First-principles data

PBE run on rhombohedral magnesium tin nitride [R3m, no. 160], at p = 5 GPa finished: dilatation ΔV/V = -3.958 %
r2SCAN run on Hf₂SnS₃Se₃, isolated sheet, under an in-plane biaxial strain of -1.5% finished: electron affinity (EA) = 5.39 eV
MACE-MPA-0 (machine-learned potential) run on trigonal Pb₃HfTi₂O₉ [P3̄m1, no. 164], ε_biax = -3% in the (101̄0) plane finished: atomic volume = 12.8 Å³ per atom
GW (G0W0 from PBE) run on wurtzite AlN [P63mc] finished: calculated smallest direct gap = 5.775 eV [observed: band gap 6.2 eV (adamantine, 300 K)]
rSCAN run on SrPbTi2O6 [Imm2] (remark: doubtful: it includes the strain energy of another functional's geometry) finished: enthalpy of formation = -2.98 eV per atom
PBE run on AuAg3In3Ga [Amm2], -3% biaxial strain in the (010) plane finished: lattice constant a = 5.069 Å, lattice constant b = 6.591 Å, c-axis length = 9.723 Å, D_calc = 9.556 g/cc, mean nearest-neighbour (NN) spacing = 2.894 Å, minimum first-shell coordination distance d_min of Au = 2.885 Å
SevenNet-0 (machine-learned potential) run on LaSc2SbO6 [R32] finished: atomic volume = 13.5 Å³ per atom
LDA run on trigonal SrZn₂P₂ [P3̄m1, no. 164], +3% shear deformation between [112̄0] and [0001] (remark: doubtful) finished: effective mass of electrons = 0.31 m_e
PBEsol run on monoclinic In₂GeSiO₇ [Cm, no. 8], ε_biax = -2.25% in the (001) plane finished: atomic volume = 12.2 Å³ per atom
PBE+D3(BJ) run on tetragonal SrSbSe₂F [P4/nmm, no. 129], biaxially strained by +2.4% in the (001) plane, cell otherwise fixed (remark: doubtful: the gap is so narrow that the bands may be crossed or inverted) finished: calculated band-gap energy = 0.02 eV
MEAM (force field) run on Ti2Ni [Fd-3m], at 1.5 GPa finished: atomic volume = 14.5 Å³ per atom [observed: Ti2Ni (Fd-3m) at ambient pressure: volume 15.11 Å³/atom (diffraction)]
PBE run on monoclinic Ti₂VMoN₄ [Cm, no. 8], ε_biax = +3.6% in the (010) plane finished: calculated band-gap energy = 0.00 eV
PBEsol run on hexagonal germanium carbide [P6₃mc, no. 186], with the lattice vectors of SiC finished: static dielectric constant κ = 10.0
GFN1-xTB (tight binding) run on SiGe [Pmma], +2.4% biaxial strain in the (100) plane, other dimensions held finished: calculated band-gap energy = 0.00 eV [observed: Si0.5Ge0.5 (alloy, amorphous): optical gap 1.43 eV (film, hydrogenated a-Si,Ge:H, about 50 at.% Ge, magnetron sputtered, Tauc plot)]
r2SCAN run on rhombohedral FeCo₃Ni₈O₁₆ [R3m, no. 160] finished: net spin moment = 0.18 μB per atom
PBEsol run on cubic CoTi [Pm3̄m, no. 221], with the lattice vectors of CoAl (remark: doubtful) finished: net spin moment = 0.00 μB per atom
MACE-MPA-0 (machine-learned potential) run on tetragonal Sr₂ScNbO₆ [P4/mmm, no. 123] finished: arithmetic mean of the Voigt and Reuss shear moduli = 89.24 GPa, E_VRH = 222.5 GPa, elastic stiffness coefficient c11 = 260.9 GPa, elastic stiffness coefficient c12 = 101.8 GPa, elastic stiffness coefficient c13 = 74.13 GPa, elastic stiffness coefficient c33 = 295.1 GPa
PBE+D3(BJ) run on orthorhombic B₈N₆PAs [Pmm2, no. 25] finished: atomic volume = 10.6 Å³ per atom
revTPSS run on CuAu-I ordered InGaAs₂ finished: atomic volume = 25.6 Å³ per atom
HSE06@PBE run on wurtzite boron phosphide finished: calculated band-gap energy = 1.67 eV [observed: BP (phase not stated): band gap 2.1 eV (approximate value)]
HSE06@PBE run on rhombohedral In₆WO₁₂ [R3̄, no. 148], uniaxial [11̄00] strain of +1% finished: calculated smallest direct gap = 3.635 eV
WC run on GaAlO3 [R3c], +1.6% biaxial strain in the (0001) plane finished: effective mass of electrons = 0.31 m_e
optB88-vdW run on HfSnS2Se2 [P3m1], at 1 GPa finished: atomic volume = 24.3 Å³ per atom
r2SCAN run on trigonal YAlN₂ [P3m1, no. 156] finished: calculated smallest direct gap = 2.610 eV
PET-OMat-S (machine-learned potential) run on Ta3SbSe16I2 [F222] finished: arithmetic mean of the Voigt and Reuss shear moduli = 5.59 GPa, E_VRH = 14.88 GPa
PBE run on orthorhombic Ru₂CTe [Pmn2₁, no. 31], ε_biax = +0.8% in the (001) plane finished: N(E) within ~0.2 eV of E_F = 0.596 states/eV per atom, E(ε) − E(0) = 1.338 meV/atom, average in-plane normal stress (+ tensile, − compressive) = 1.612 GPa
MACE-MPA-0 (machine-learned potential) run on rhombohedral Pb₂ZrNbO₆ [R3m, no. 160] finished: elastic stiffness coefficient c44 = 21.50 GPa, ν_VRH = 0.364, longitudinal sound speed in the polycrystalline material = 4.512 km/s, polycrystalline transverse sound velocity = 2.083 km/s, θ_D from elastic constants = 284.4 K
PBEsol run on trigonal BeZn₃S₃Se [P3m1, no. 156] finished: wavenumber of the lowest-lying optical phonon at the Brillouin zone centre (negative if imaginary) = 52.28 cm-1
LDA run on PbGe2Si5 [R3m] finished: atomic volume = 21.9 Å³ per atom
SCAN run on rock-salt titanium monocarbide [Fm3̄m, no. 225] finished: N(E) within ~0.2 eV of E_F = 0.128 states/eV per atom
PET-OMat-S (machine-learned potential) run on cubic BaPd₂ [Fd3̄m, no. 227], with the lattice vectors of CaPd₂ (remark: without LO-TO splitting) finished: ω_max(Γ) = 244 cm-1
LDA run on α-tin(II) sulfide, ε_biax = +2.4% in the (100) plane finished: wavenumber of the lowest-lying optical phonon at the Brillouin zone centre (negative if imaginary) = 47.81 cm-1